GGA-PBEsol predicts that the (11-20) surface plane of PbCdSSe [R3m] (d_slab = 8.2 Å) has an ionization potential of 4.9 eV.
optB88-vdW gives Sn2GeZnO4 [Pm] a CBM effective mass of 0.57 m0.
HSE06@PBE predicts that ordered Mg0.5Zn0.5O [C2/m] has a theoretical band gap of 3.8 eV. When Mg0.5Zn0.5O (alloy) is measured, the band gap is 4.5 eV (film, metastable solid solution).
PBE+D3(BJ) gives Ga at the Si position (Ga_Si) in ordered Sn0.25Si0.75C [P-43m] (1 out of 12) (remark: doubtful) a total magnetic moment per cell of 0.369 Bohr magnetons and a highest spin moment of any atom of 0.049 Bohr magnetons.
LDA gives a 2D sheet of 4H-tin disulfide [P63mc] (1 monolayer) a theoretical band gap of 1.4 eV. Experimentally, bulk SnS2 (4-layer polytype, P63mc) has a band gap of 2.22 eV (optical absorption).
MACE-MPA-0 (machine-learned potential) gives the (110) surface plane of Heusler Co2MnGa (d_slab = 8.0 Å) an E_surf of 2.0 J m-2.
GGA-PBEsol gives MnP-type chromium phosphide a lattice parameter a of 5.280 Å, a unit-cell edge length b of 3.018 Å, a lattice parameter c of 5.890 Å, a volumetric mass density of 5.872 g/cm3, an avg. NN distance r_NN of 2.283 Å and a shortest interatomic distance of 2.283 Å. When it is measured, a = 5.36, b = 3.11, c = 6.02 Å (on the paper's own axes) and the density is 5.49 g/cm³ (theoretical density).
HSE03 gives the (110) surface plane of chalcopyrite copper gallium telluride (d_slab = 8.5 Å) an electron affinity (EA) of 3.7 eV.
LDA gives ordered Bi2S1.5Te1.5 [Cm] a CBM effective mass of 0.40 m0.
GGA-PBEsol gives a 2D sheet of W2MoS3Se3 a lattice parameter a of 3.208 Å, a unit-cell edge length b of 16.64 Å, an avg. NN distance r_NN of 2.433 Å, a thickness between the outermost atoms of 3.422 Å and a S–neighbour distance averaged over the 3 closest atoms of 2.396 Å.
GGA-PBEsol gives BaPtSb3 (barium platinum antimonide) [Fmm2] a density of states within about 0.4 eV of the Fermi energy of 0.492 states/eV per atom.
GGA-PBE gives a neutral C-on-Si antisite (C_Si) (site 1 of 3) in ordered Sn0.5Si0.5C [P3m1] (36 atoms/cell) an average nearest-neighbor outward relaxation at the defect site of -0.243 Å and a largest displacement of a host atom of 0.248 Å.
GGA-PBE predicts that MnCoSi [Pnma] has a magnetic moment per atom of 1.1 μB per atom.
GGA-PBEsol predicts that the (0001) surface plane of hcp cobalt (d_slab = 17.8 Å) has a density of states within about 0.2 eV of the Fermi energy of 0.866 states/eV per atom, a spin polarisation in the vicinity of the Fermi level of -64.13 % and a highest spin moment of any atom of 1.682 Bohr magnetons.
GGA-PBEsol predicts that the neutral Si self-interstitial (Si_i) in cobalt disilicide [R-3m] (24-atom simulation cell, -2.25% equibiaxial strain parallel to (111)) has a density of states within about 0.4 eV of the Fermi energy of 0.218 states/eV per atom.
PET-OMat-S (machine-learned potential) gives molybdenum mononitride [P63/mmc] a cell volume per atom of 10 A^3/atom. When MoN (P63mc) is measured, the volume is 10.01 Å³/atom (diffraction).
PET-OMat-S (machine-learned potential) predicts that ordered Mg3Sb1.5As0.5 [R-3m] has a formation enthalpy of -0.3 eV/atom.
GGA-PBEsol gives a (11-20) thin film of gallium phosphide (around 8 angstroms thick, outermost phosphorus swapped out for nitrogen) an electron affinity (EA) of 4.3 eV.
GGA-PBEsol predicts that a (100) thin film of WGeSi (~8 Å thick) has a WF of 4.9 eV.
GGA-PBEsol gives the (11-20) surface plane of intermetallic NiCu3 [R-3m] (d_slab = 6.2 Å) an avg. NN distance r_NN of 2.416 Å, a separation of the film's two opposite outermost atomic planes of 4.923 Å and a shortest interatomic distance of 2.317 Å.
r²SCAN gives Zn12SeSTe10 [P1] a CBM effective mass of 0.12 m0.
GGA-PBEsol predicts that the (100) surface plane of ordered Sn0.5Ge0.5O2 [Cmmm] (d_slab = 6.5 Å) has an electron affinity (EA) of 7.0 eV.
LDA predicts that the (100) surface plane of FeSbAs [Pmn21] (d_slab = 7.5 Å) (remark: doubtful: it includes the strain energy of another functional's geometry) has an E_surf of 1.5 J m-2.
revPBE gives the (11-20) surface plane of Hf2N2S [P63/mmc] (d_slab = 5.3 Å) a theoretical band gap of 1.4 eV.
GGA-PBEsol gives the (001) surface plane of ordered Hf0.5Zr0.5O2 [P21] (d_slab = 10.5 Å) an E_surf of 2.6 J m-2.
HSEsol gives NaYbS2 (sodium ytterbium sulfide) [R-3m] (remark: 4f levels left out) a theoretical band gap of 3.2 eV. When it is measured, the band gap is 2.7 eV (optical absorption).
LDA gives the (001) surface plane of intermetallic CdAl5 [P2/m] (d_slab = 7.2 Å) a theoretical band gap of 0.0 eV.
r²SCAN gives SnGe4CSi14 [P1] a reciprocal of the direction-averaged inverse hole effective mass of 0.223 m0 and an energy of mixing ΔE_mix (reference states: Ge2CSi7 and SnGe2Si7, both in space group P1) of 6.261 meV atom⁻¹.
GGA-PBE predicts that the (001) surface plane of ordered NiGe0.5Si0.5 [P21] (d_slab = 4.7 Å) has a density of states within about 0.2 eV of the Fermi energy of 0.410 states/eV per atom.
LDA predicts that the (110) surface plane of pyrite-type cobalt ditelluride (d_slab = 8.9 Å) has a WF of 4.9 eV.
GGA-PBEsol predicts that Zn at the Cu position (Zn_Cu) in Cu2CdSnO4 (copper cadmium tin oxide) [C2/m] (Zn doping level: 12.5%) has a lattice parameter a of 11.83 Å, a unit-cell edge length b of 3.274 Å, a lattice parameter c of 5.929 Å, a mean dopant–neighbour distance over the 2 closest atoms of 1.871 Å and a relative change in mean atomic volume of 1.242 %.
GGA-PBEsol gives barium iron niobate [P4/mmm] (remark: not the ground state) a density of states within about 0.4 eV of the Fermi energy of 0.233 states/eV per atom, a spin polarisation in the vicinity of the Fermi level of -36.78 %, a Hill-averaged shear modulus G_H of 87.56 GPa, a VRH Young's modulus of 216.0 GPa, a second-order elastic constant C11 of 305.9 GPa and a second-order elastic constant C12 of 87.02 GPa.